Simulation summary

1. TiTaCoAl (space group Pmmm), +3.38% shear strain between [001] and [100]: DFT-r2SCAN average DOS within approximately ±0.2 eV of the Fermi level 1.007 states/eV per atom, mean Fermi velocity ⟨vF⟩ 3.411 10⁵ m/s
2. Ba2NiMoSe6 (space group Fm-3m): DFT-PBEsol average volume per atom 23.8 A^3/atom
3. FeSc3Y3Sb2 (space group Amm2): DFT-PBEsol average DOS within approximately ±0.2 eV of the Fermi level 1.026 states/eV per atom
4. HAlO2 (space group Pmn21): WC average volume per atom 7.0 A^3/atom [experimental value: volume = 7.05 Å³/atom (diffraction)]
5. Pd (space group Fm-3m): DFT-PBEsol bulk modulus 206 GPa [experimental value: bulk modulus = 180.8 GPa (300 K)]
6. Na4FeO3 (space group Cc), +2% uniaxial strain along [001], other dimensions held: DFT-r2SCAN average nearest-neighbor distance 2.082 Å, d_min(Fe–first shell) 1.860 Å, maximum first-shell bond length around iron 1.883 Å
7. NiCo3Si4 (space group R3): WC average volume per atom 10.8 A^3/atom
8. In2AuSb2 (space group Aea2): DFT-r2SCAN average volume per atom 25.4 A^3/atom
9. Ti2PbSrO6 (space group P4mm): DFT-HSE06 calculated band gap 2.72 eV [experimental value: Pb0.5Sr0.5TiO3 (alloy): optical gap = 3.55 eV (film)]
10. GaIn3 (space group Cmmm), at 3 GPa: DFT (LDA) average DOS within approximately ±0.2 eV of the Fermi level 0.405 states/eV per atom
11. Ag3VO4 (space group C2/c), +1.5% biaxial strain in the (001) plane: DFT-r2SCAN a-axis lattice constant 10.22 Å, b-axis length 5.062 Å, lattice constant c 10.08 Å, density 6.210 g/cc, average nearest-neighbor distance 1.911 Å, d_min(O–first shell) 1.720 Å [experimental value: Ag3VO4 (C2/c): a = 10.188, b = 4.975, c = 10.201 Å (single crystal, 153 K, single-crystal X-ray diffraction, on the paper's own axes)]
12. Mn3FeSi4 (space group R3), +4.5% shear strain between [0001] and [11-20]: revPBE average DOS within approximately ±0.2 eV of the Fermi level 1.099 states/eV per atom, strain energy per atom 8.832 meV atom⁻¹, shear stress component 5.518 GPa
13. HfVCN (space group P4/mmm), on the lattice of TiHfCN: DFT-PBE (remark: doubtful) maximum atom-resolved spin moment 0.352 μ_B
14. AuCu3-type Sn3La: DFT-PBE average volume per atom 27.9 A^3/atom [experimental value: volume = 27.17 Å³/atom (diffraction)]
15. W3Nb3Co7 (space group R3m), on the lattice of W3Mo3Co7: LAK average DOS within approximately ±0.4 eV of the Fermi level 1.026 states/eV per atom
16. NbYO4 (space group Cmmm), at 12 GPa: LAK hole effective mass (harmonic mean over directions) 2.130 mₑ